Simulation summary

At the rVV10 level, C14H16N2O6 in P-1, #2 (at p = 2 GPa) shows a volume of 8 Å³/atom. In the lab, C14H16N2O6 (P-1) at ambient pressure shows a volume of 9.51 Å³/atom (298 K, diffraction).
According to DFT (r2SCAN), CoAu6In2 in C2/m has a density of states within about 0.2 eV of the Fermi level of 0.294 states/eV per atom, a spin polarisation near the Fermi level of -6.72 % and a largest spin moment on one atom of 1.937 μB.
At the MACE-MPA-0 (machine-learned potential) level, Cu4Pd3Sn3 in P3m1 (remark: without LO-TO splitting) shows a top optical phonon of 228 cm-1.
At the MS1 level, Fe2Rh3Ge in P-3m1 (on the lattice of Fe2Co3Ge) shows a net moment of 1.3 μB/atom.
According to rev-vdW-DF2, Hf2In2C in R-3m, #166 (+3% (0001) biaxial strain) has a density of states within about 0.2 eV of the Fermi level of 0.374 states/eV per atom, an energy relative to the unstrained cell of 25.31 meV/atom and a mean in-plane stress, positive in tension of 6.572 GPa.
According to DFT (r2SCAN), Mg2Al2O5 in P63/mmc, #194 has a hole mass (harmonic mean over directions) of 2.401 m_e and a median energy of the optical transitions of 12.31 eV.
At the DD-r²SCANH level, CdAl2O4 (cadmium aluminum oxide) in P-42m, #111 (fixed CdGa2O4 cell) shows a calculated smallest direct gap of 5.225 eV.
According to DFT (PBEsol), Ga3Al2As5 in I-4m2 (+3% uniaxial strain along [100]) has a mean electron mass of 0.06 m_e.